DFT results

| Compound | Symmetry | Case | measured | Functional | Remark | Cell volume per atom [A^3/atom] |
|---|---|---|---|---|---|---|
| Hg₂Zn₅S₆Te | R3m | under biaxial strain of -2% in the (0001) plane | - | LDA | - | 21.2 |
| BeHgS₂ | R3m | - | - | MACE-MPA-0 (machine-learned potential) | - | 20.2 |
| In₂GaP₃ | Imm2 | - | - | PBE | - | 24.5 |
| AgInCuSn | Pm | under biaxial strain of -2.4% in the (001) plane | - | PBEsol | - | 18.9 |
| HgInGaTe4 | I-4 | +1.5% biaxial strain in the (001) plane | - | r²SCAN | - | 35.3 |
| pyrite-type PtAs₂ | - | - | volume = 17.70 Å³/atom (diffraction) | PBEsol | - | 17.9 |
| Al₅Sb₄As | R3m | - | - | PBE+D3(BJ) | - | 27.9 |
| Rb₂TiF₆ | P-3m1 | - | - | LDA+U | - | 14.5 |
| Ti₃Pt₃Ge₂Si | P3m1 | under biaxial strain of +0.5% in the (0001) plane | - | PET-OMat-S (machine-learned potential) | - | 17.7 |
| TlBe₂BO₃F₂ | R32 | - | volume = 12.60 Å³/atom (293 K, diffraction) | PBE | - | 13.2 |
| Ge₅SiN₈ | R-3m | under biaxial strain of +2.25% in the (11-20) plane | - | PBE | - | 10.3 |
| HfTiSi₂ | Pmn2₁ | under biaxial strain of -1.5% in the (001) plane | - | PET-OMAD-S (machine-learned potential) | - | 15.3 |
| InVO3 | R3c | - | - | PBEsol | - | 11.0 |
| TiNbAlC | P-3m1 | under biaxial strain of -0.75% in the (0001) plane | - | PET-MAD-S 1.6 (machine-learned potential) | - | 14.1 |
| CdZnS₂ | P3m1 | under biaxial strain of +3% in the (0001) plane | - | Stillinger-Weber (force field) | - | 23.0 |
| In₂PAs | P3m1 | - | - | PBE+D4 | - | 27.3 |
| PdFe2 | C2/c | - | - | MACE-MPA-0 (machine-learned potential) | - | 13.4 |
| Sb₂Sr₂MgFe₂O₈ | I4/mmm | - | - | PBE+D3(BJ) | - | 13.4 |
| CoCu3Al3 | R3m | - | - | EAM (force field) | doubtful: it relaxed to a cell whose proportions differ from the given one's by over 8% | 13.9 |
| WMoTe₄ | P-6m2 | - | - | MACE-MPA-0+D3(BJ) (machine-learned potential) | - | 24.5 |
| SnSSe | R3m | - | - | PBE+D3(BJ) | - | 22.9 |
| MoSiC₂ | P6₃mc | under biaxial strain of -1% in the (0001) plane | - | PBE | - | 11.6 |
| PtMn | P4/mmm | - | volume = 13.79 Å³/atom (diffraction) | MACE-MPA-0 (machine-learned potential) | doubtful: it relaxed to a cell whose proportions differ from the given one's by over 8% | 15.0 |
| Li₂CoGeO₄ | P2/m | ε_[010] = +1%, uniaxial | - | PET-OMat-S (machine-learned potential) | - | 9.2 |
| TiPt₂NiSi₄ | Pm | - | - | MACE-MPA-0 (machine-learned potential) | - | 14.6 |
| NiAl₃ | Cmmm | - | - | PBE | - | 14.2 |
| MgCdZn₂O₄ | P3m1 | under biaxial strain of -0.5% in the (0001) plane | - | PBE | - | 13.3 |
| InGa₃N₄ | Pm | - | - | GFN1-xTB (tight binding) | - | 13.9 |
| Fe₄PbMn₃O₁₂ | Immm | - | - | PBE+U | - | 10.8 |
| Ni₆TlAlN₂ | P4/mmm | - | - | PBEsol | - | 10.9 |
| RbKAu₂ | Fm-3m | at 2 GPa | - | optB88-vdW | - | 28.7 |
| Ba₂SrTi₃O₉ | Cm | under biaxial strain of +0.75% in the (001) plane | - | PBEsol | - | 12.6 |